When ordered Sn0.5Ge0.5S0.5Te0.5 [No. 6] is calculated with optB86b-vdW, the average volume per atom is 27.9 Å³/atom.
We ran MS1 on Na2CsBN2 [No. 139] and found that its average volume per atom is 16.8 Å³/atom.
We ran PBEsol on ordered Ba0.5Ca0.5Se [No. 166] and found that its average volume per atom is 30.0 Å³/atom.
We ran PET-MAD-S 1.6 (machine-learned potential) on Y2NBi [No. 129] and found that its average volume per atom is 23.3 Å³/atom.
When Sn4NiPd [No. 123] (at 4 GPa) is calculated with vdW-DF3-opt1, the average volume per atom is 20.4 Å³/atom.
When ordered Ga0.75Al0.25P0.25As0.75 [No. 38] is calculated with HSE06, the average volume per atom is 22.3 Å³/atom.
We ran rVV10 on Hf3WTe8 [No. 187] and found that its average volume per atom is 30.2 Å³/atom.
When V2MoAl [P42/mmc] is calculated with HSEsol, the average volume per atom is 13.7 Å³/atom.
When W2BiKO8 [No. 82] is calculated with WC, the average volume per atom is 14.2 Å³/atom.
When ordered Zn0.25Hg0.75Te [No. 38] is calculated with BEEF-vdW, the average volume per atom is 38.2 Å³/atom.
When In2RhY [No. 63] is calculated with r²SCAN, the average volume per atom is 21.6 Å³/atom.
When Ag4TiTe4 [I-42m] is calculated with HSE06, the average volume per atom is 29.9 Å³/atom.
When Ga7P2N3Sb2 [No. 160] is calculated with PBEsol, the average volume per atom is 18.0 Å³/atom.
We ran r²SCAN on ordered Cd0.8Hg0.2Te [No. 44] and found that its average volume per atom is 35.3 Å³/atom.
We ran HSE06 on WTiGe4 [No. 22] and found that its average volume per atom is 15.4 Å³/atom.
When trirutile Ta2MgO6 (-1.6% uniaxial strain along [110]) is calculated with rMS-RPBEl, the average volume per atom is 11.6 Å³/atom. As measured, unstrained Ta2MgO6 (P42/mnm) has a volume of 11.38 Å³/atom (diffraction).
When PdPtZr2 [No. 38] is calculated with MACE-MPA-0 (machine-learned potential), the average volume per atom is 19.3 Å³/atom.
When zinc blende HgSe is calculated with PBEsol+D3(BJ), the average volume per atom is 28.2 Å³/atom. As measured, it has a volume of 28.15 Å³/atom (diffraction).
We ran r²SCAN+rVV10 on NiPdTiSi [No. 216] and found that its average volume per atom is 13.2 Å³/atom.
When NiPtMoW [No. 47] is calculated with r²SCAN, the average volume per atom is 14.2 Å³/atom.
When Zn2CdSTe2 [No. 21] is calculated with r²SCAN, the average volume per atom is 24.7 Å³/atom.
When FeLa2KO6 [No. 148] is calculated with r²SCANh, the average volume per atom is 14.0 Å³/atom.
We ran PET-OMat-S (machine-learned potential) on CrVNb4 [No. 38] and found that its average volume per atom is 16.5 Å³/atom.
We ran PET-MAD-S 1.6 (machine-learned potential) on ZrTiIr6 [P4/mmm] and found that its average volume per atom is 14.9 Å³/atom.